formula  symmetry  functional  volume [Å3/atom]  measured
BaGaH4F  R3  r2SCAN  14  -
Li2CrO3  C2/m  HSE06  8  -
NbI3Cl2  Imm2  r²SCAN+rVV10  38  -
Cs<sub>2</sub>GeI<sub>4</sub>  I4/mmm  r²SCAN+rVV10  46  -
BaGeIn<sub>3</sub>  I4mm  r2SCAN  29  -
C15 MgZn<sub>2</sub>  -  r2SCAN  16  MgZn2 (P63/mmc): volume 16.23 Å³/atom (diffraction)
BiS<sub>5</sub>SbZr  Cm  r²SCAN+rVV10  26  -
Cs3Te2Cl2  I4/mmm  r²SCAN+rVV10  38  -
NaDyTi2O6  P21/m  r2SCAN  11  -
NaNbS2  R3m  r²SCAN+rVV10  18  NaNbS2 (P63/mmc): volume 17.81 Å³/atom (diffraction)
LiPbSn2  P4/mmm  r2SCAN  26  -
GeLi<sub>2</sub>O<sub>6</sub>W  R3  HSE06  9  -
BiCaSr  I4/mmm  r²SCAN+rVV10  36  -
Cu<sub>2</sub>MgSe<sub>4</sub>Th  Pm  r2SCAN  23  -
CsP<sub>2</sub>Pd<sub>4</sub>Si  P4/mmm  r2SCAN  20  -
Ga<sub>4</sub>In<sub>2</sub>O<sub>9</sub>  P-3c1  r2SCAN  11  -
CaLa<sub>3</sub>N<sub>3</sub>O  R3m  r²SCAN+rVV10  18  -
Ca<sub>3</sub>Cu<sub>2</sub>FeN<sub>4</sub>  Pmmm  r2SCAN  14  -
Ge<sub>4</sub>RhRu<sub>3</sub>  R3  r2SCAN  14  -
C<sub>2</sub>K<sub>2</sub>MgO<sub>6</sub>  R-3m  r2SCAN  12  -
Ag<sub>5</sub>HgInPd  P4/mmm  r2SCAN  18  -
H<sub>12</sub>Y<sub>3</sub>Zr  Imm2  r2SCAN  9  -
BaGeHIr  P3m1  r2SCAN  21  -
Ca3Pt4In4  I-43m  r2SCAN  24  -